DFT results

α-Ti by PBE → DOS within ~0.4 eV of E_F 1.189 states/eV per atom
Cs2TiPCl (P-6m2) by PBEsol → net spin moment 0.38 μB/atom
ordered Hf0.5Zr0.5O2(010) (P2_1/m), 5.4 Å film by SevenNet-0+D3(BJ) (machine-learned potential) → surface energy γ 1.77 J/m2
CdFeBr4 (C2/m), two-dimensional crystal, 2 layers by r2SCAN+rVV10 → net spin moment 0.67 μB/atom
K2As2SnS6 (P-3), substitutional cadmium impurity at the arsenic site (CdAs), 1 in 6 by r2SCAN+rVV10 → calculated maximum gap around the Fermi energy 1.713 eV, calculated energy of the lowest unoccupied state relative to the highest occupied state 0.000 eV; vs experiment: K2As2SnS6 (P-3): optical gap 1.89 eV (at an unstated temperature, by diffuse reflectance, on a powder)
Sc2AlN3 (P-3m1), (10-10) surface, 10.7 Å film by vdW-DF → ionization potential (IP) 3.77 eV
Nb4MnC2S4 (P2/m), substitutional bromine impurity at the sulfur site (BrS) (4-fold site), 25% Br by HSE06 → total spin moment m_s of the cell 4.812 μ_B, largest on-site spin moment 4.307 μ_B
InGaPAs(010) (Cm), 8.2 Å film by PET-OMat-S+D3(BJ) (machine-learned potential) → surface energy γ 0.67 J/m2
4Hb-TaSe2 (P63/mmc), sheet, 3 layers by LDA → DOS within ~0.2 eV of E_F 0.592 states/eV per atom
1T-TaS2, substitutional chlorine impurity at the sulfur site (ClS), 1 in 18 by PBE+D3(BJ) → energy of substitution -0.54 eV
CaCuO2 (P4/mmm), neutral Ca-on-Cu antisite, 32-atom cell, from the pure elements by AM05 (remark: doubtful: it includes the strain energy of another functional's geometry) → formation energy -3.33 eV
LiNbO3-type MgSiO3(11-20), 4.9 Å film by PBE → calculated minimum vertical band gap 3.198 eV; vs experiment: bulk MgSiO3 (enstatite, Pbca): band gap 8.8 eV (300 K, normal-incidence specular reflectance)